Simulation summary

PET-OMat-S (machine-learned potential) run on (100) MnMo surface (space group Cmmm, no. 65), 7.8 Å thick film finished: γ_surf = 2.75 J/m^2
MACE-MPA-0 (machine-learned potential) run on Bh CoPt finished: mean atomic volume = 13.7 Å3/atom; vs measured: CoPt (P4/mmm): volume 13.34 Å³/atom (diffraction)
DFT-LDA run on InN4ScY2 (space group I-4m2, no. 119) finished: hole effective mass mh* harmonically averaged over directions = 0.411 m_0
rev-vdW-DF2 run on S4SnZr (space group P2/m, no. 10), ultrathin sheet, 2-layer slab finished: conduction band minimum below the vacuum level = 6.64 eV
DFT (PBE) run on (110) BCV2 surface (space group P4/mmm, no. 123), 8.4 Å thick film finished: γ_surf = 1.45 J/m^2
PBE+D3(BJ) run on Mo2SSe3 (space group P3m1, no. 156), point defect Sb_Se (site 1 of 3), 1 out of 12 finished: theoretical widest DOS gap near the Fermi level EF = 0.582 eV, theoretical electronic gap between occupied and empty levels = 0.000 eV
DFT (PBEsol) run on Li4Hf2MoWO12 (space group C2) (remark: doubtful: it includes the strain energy of another functional's geometry) finished: E_f = -2.55 eV atom⁻¹
DFT (PBE) run on As2CaHf (space group R-3m, no. 166), neutral point defect V_Hf, -0.5% equibiaxial strain in (0001) ∥ cubic {111}, supercell size: 28 atoms finished: average DOS within approximately ±0.4 eV of the Fermi level = 0.374 states/eV per atom
DFT-LDA run on FeGa (space group Pm-3m) finished: average DOS within approximately ±0.2 eV of the Fermi level = 1.294 states/eV per atom, Fermi-surface average of vF = 2.524 10⁵ m/s, degree of spin polarisation around EF = -72.12 %, largest atomic spin magnetic moment = 0.734 μB
DFT (PBE) run on InO3Sc (space group R3c, no. 161) finished: electron effective mass = 0.40 m_0
SevenNet-0 (machine-learned potential) run on 1H-CaAlSi (space group P-6m2), Sn substituting for Si, 1 in 8 finished: substitutional energy = 0.25 eV
DFT (PBEsol) run on Be2CdZnTeSe3 (space group Cm) finished: mean bond length at the Te site for 2-fold coordination = 2.433 Å, mean bond length at the Se site for 2-fold coordination = 2.277 Å
PET-OMat-S (machine-learned potential) run on (010) GePt2Si surface (space group Pmc2_1, no. 26), 12.2 Å thick film finished: γ_surf = 1.48 J/m^2
GFN1-xTB (tight binding) run on GaNb4Se8 (space group F-43m), neutral Se vacancy (4-fold site), 26-atom cell finished: average DOS within approximately ±0.4 eV of the Fermi level = 0.970 states/eV per atom
HSE06@PBE run on BaSrF4 (space group R-3m), (11-20) surface, 8.6 Å film finished: theoretical smallest direct gap = 7.467 eV
r2SCAN meta-GGA run on Ag2PS6Sb (space group Cm, no. 8) finished: mean bond length at the P site for 4-fold coordination = 2.066 Å, mean bond length at the Sb site for 4-fold coordination = 2.383 Å
PET-MAD-S 1.6 (machine-learned potential) run on C7Hf3NNb5 (space group Amm2, no. 38) finished: E_f = -0.97 eV atom⁻¹
PW91 run on (11-20) Fe2SeTe surface (space group P-6m2, no. 187), 7.8 Å thick film (remark: doubtful) finished: work function φ = 4.47 eV
DFT (PBE) run on In3Ga2P4As (space group R3m), (11-20) surface, 8.2 Å film finished: valence band maximum below the vacuum level = 5.21 eV
WC run on (001) rutile-type manganese(II) fluoride surface, 6.6 Å thick film (remark: not the ground state) finished: conduction band minimum below the vacuum level = 3.03 eV
DFT (PBE) run on B2 RuAl (space group Pm-3m), neutral Ru vacancy, 32-atom cell finished: average DOS within approximately ±0.4 eV of the Fermi level = 0.741 states/eV per atom
DFT (PBEsol) run on I12K8PbSn (space group P2/m, no. 10) finished: electron effective mass = 0.70 m_0
PBE+D3(BJ) run on S4TaW (space group P-6m2, no. 187), point defect Sb_Ta, 1 out of 4 finished: unit-cell parameter a = 3.267 Å, lattice constant c = 12.05 Å, mean distance between the dopant and its 6 nearest neighbours = 2.597 Å, per-atom volume change ΔV/V0 = 2.666 %
DFT (PBEsol) run on Zr2GeSiO8 (space group I-4) finished: unit-cell parameter a = 4.805 Å, lattice constant c = 10.50 Å, density = 5.630 g cm⁻³, average nearest-neighbor distance = 1.790 Å, mean bond length at the Zr site for 8-fold coordination = 2.200 Å